Simulation summary

DFT (LDA) gives NaAu2PO4 (I-42m) a calculated band gap of 0.00 eV.
hybrid DFT (HSE06) gives orthorhombic germanium monoselenide (uniaxially strained by -1.5% along [010]) a calculated band gap of 1.30 eV. Measurements on unstrained GeSe (Pnma) find a band gap of 1.0 eV (single crystal, optical absorption).
PET-MAD-S 1.6 (machine-learned potential) predicts that NaClF (I4/mmm) (ε_biax = +1.6% in the (110) plane) has a volume of 17.4 Å³ per atom.
hybrid DFT (HSE06) predicts that Ta2VW3 (P4/mmm) has a density of states within about 0.2 eV of the Fermi level of 0.627 states/eV per atom.